Simulation summary

crystal, symmetry, theory, remark, result, measured
MgCuP, Pnma, "r2SCAN+rVV10, averaged at 300 K", -, average effective mass of holes 0.37 m₀, -
Cd₂ZnTe₃, Imm2, r2SCAN with spin-orbit coupling, -, split-off energy Δ_0 at the VBM in r²SCAN 0.841 eV; valence-band-edge spin splitting calculated with r²SCAN 0.000 meV; Rashba parameter at the VBM (r2SCAN) 0.04 eV Å; r2SCAN spin splitting at the conduction band minimum 0.000 meV; Rashba parameter at the conduction band minimum (r2SCAN) 0.05 eV Å, -
Rb₂Ca₂W₃O₁₂, P2₁2₁2₁, r2SCAN, without LO-TO splitting, highest phonon wavenumber at q = 0 (without LO–TO splitting) 971 cm⁻¹, -
lead sulfide, Cmcm, r2SCAN+rVV10, without LO-TO splitting, highest phonon wavenumber at q = 0 (without LO–TO splitting) 218 cm⁻¹, "PbS (Fm-3m): highest zone-centre phonon 65.04 cm⁻¹ (300 K, zone-centre TO phonon)"
RbSe, P6₃/m, "r2SCAN, for the best-conducting or the mean polarisation", -, ħω at interband Im ε = 1 (best-conducting or mean polarization) 3.49 eV; lowest plasmon energy (best-conducting or mean polarization) 1.87 eV, -
NaLi₂Sb, Fm-3m, HSE06, -, computed electronic band gap 1.23 eV, -
Li2Zn2Ga3P5, I-4m2, DD-r2SCANH with spin-orbit coupling, -, computed electronic band gap 1.79 eV, -
Rb₂PbGeBr₆, Pc, r2SCAN, -, ρ 4.35 g/cm3; E_hull (compound itself excluded from the hull) 6 meV atom⁻¹; cohesive energy E_c 2.94 eV atom⁻¹, -